| formula | symmetry | case | functional | remark | result | expt. |
|---|---|---|---|---|---|---|
| hexagonal gadolinium(III) oxide | P-3m1 | - | GGA-PBE | - | cell volume per atom 14.5 A^3/atom | Gd2O3 (Ia-3): volume 15.80 Å³/atom (293 K, diffraction) |
| Zn7GeO8 | Cm | - | HSE06@PBE | - | calculated min. direct gap 2.275 eV | - |
| In2NP | R3m | (0001) plane strained biaxially by +2% | WC | - | cell volume per atom 21.2 A^3/atom | - |
| TaSi2 | Fddd | - | LDA | - | mean density of states in a window of roughly ±0.2 eV centred on EF 0.269 states/eV per atom | - |
| WSeTe | P-3m1 | - | LDA | doubtful: it includes the strain energy of another functional's geometry | heat of formation -0.33 eV per atom | - |
| Sn3SSe5 | - | atomically thin sheet | HSE03 | doubtful | ionization potential 6.45 eV | - |
| Ge2HfN4 | Cc | +1.5% biaxial strain in the (100) plane | SevenNet-0 (machine-learned potential) | - | strain energy 4.992 meV atom⁻¹; avg. in-plane stress (+ = tension) 4.307 GPa | - |
| V4AlTe8 | F-43m | on the lattice of Nb4AlTe8 | GGA-PBE | - | highest spin magnetic moment among all atomic sites 1.712 μB | - |
| ordered Hf0.25Zr0.75O2 | R-3m | - | GGA-PBEsol | - | hole conductivity effective mass (directional harmonic mean) 0.706 m0 | - |
| ordered Sn0.25Si0.25Ge0.5 | R3m | (10-10) plane strained biaxially by +2% | PW91 | - | mean density of states in a window of roughly ±0.2 eV centred on EF 0.050 states/eV per atom | - |
| W4Mo3 | C2/m | - | MACE-MPA-0 (machine-learned potential) | - | heat of formation 0.00 eV per atom | - |
| rubidium niobate | P4mm | - | TPSS | - | calculated bandgap 1.60 eV | - |
| InGaPSb | P3m1 | +2% biaxial strain parallel to (0001), zero out-of-plane strain | GGA-PBEsol | - | mean density of states in a window of roughly ±0.2 eV centred on EF 0.145 states/eV per atom; strain energy 7.382 meV atom⁻¹; avg. in-plane stress (+ = tension) 2.183 GPa | - |
| EuO | R3m | - | HSE06 | not the ground state | calculated bandgap 1.12 eV | EuO (Fm-3m): band gap 1.12 eV (between 4f and 5d states) |
| SnSi2O6 | C2 | - | rigid-ion Morse (force field) | - | cell volume per atom 14.8 A^3/atom | - |
| Zn6MoWN8 | Pm | +1.5% biaxial strain parallel to (010), zero out-of-plane strain | GGA-PBEsol | - | average electron effective mass 1.50 m0 | - |
| Cr3FeO6 | R3 | - | PBEsol+U | - | highest spin magnetic moment among all atomic sites 3.831 μB | - |
| HfSSe | - | sheet | LDA | without LO-TO splitting | top zone-centre optical mode 315 cm-1 | - |
| Ta3Nb3C2N4 | Pm | (010) plane strained biaxially by -1.5% | GGA-PBEsol | - | mean density of states in a window of roughly ±0.4 eV centred on EF 0.234 states/eV per atom | - |
| germanium carbide | P3m1 | (0001) plane strained biaxially by -4.5% | LDA | - | calculated bandgap 1.91 eV | - |
| WMoSiN | R3m | under 1.5 GPa pressure | WC | - | mean density of states in a window of roughly ±0.2 eV centred on EF 0.595 states/eV per atom; mean Fermi speed 4.028 10⁵ m/s | - |
| SbBa3 | Fm-3m | - | GGA-PBE | - | heat of formation -0.30 eV per atom | - |
| CuPdNiSn | F-43m | on the lattice of CuPdNiGa | PW91 | - | mean density of states in a window of roughly ±0.2 eV centred on EF 0.431 states/eV per atom; mean Fermi speed 7.830 10⁵ m/s; highest spin magnetic moment among all atomic sites 0.000 μB | - |
| MgZn2In2O6 | R3m | +0.8% biaxial strain in the (0001) plane | GGA-PBEsol | - | calculated bandgap 0.89 eV | - |
| Hf3SnSe8 | P-3m1 | on the lattice of Hf3SnS8 | r2SCAN+rVV10 | - | mean density of states in a window of roughly ±0.4 eV centred on EF 0.091 states/eV per atom | - |
| ordered Si0.5Ge0.5 | P63/mmc | - | MACE-MPA-0 (machine-learned potential) | - | cell volume per atom 18.4 A^3/atom | - |
| GdMn2AlAs | I4mm | - | SevenNet-0 (machine-learned potential) | - | cell volume per atom 16.8 A^3/atom | - |
| Cu3Au-type PdAu3 | - | - | EAM (force field) | without LO-TO splitting | top zone-centre optical mode 146 cm-1 | - |
| MgRuAs2 | R3m | - | r²SCAN | doubtful: it includes the strain energy of another functional's geometry | heat of formation -0.02 eV per atom | - |
| Cd5Zn3S4Se4 | Cm | - | PET-MAD-S 1.6 (machine-learned potential) | - | cell volume per atom 24.7 A^3/atom | - |
| Mn2Bi2Pb4O13 | Imm2 | - | PBE+U | - | a-axis length 7.527 angstrom; cell parameter along the b axis 7.653 angstrom; c-axis length 10.63 angstrom | - |
| LuGdO3 | P3m1 | at the lattice parameters of LaGdO3 | HSE03 | - | highest spin magnetic moment among all atomic sites 6.849 μB | - |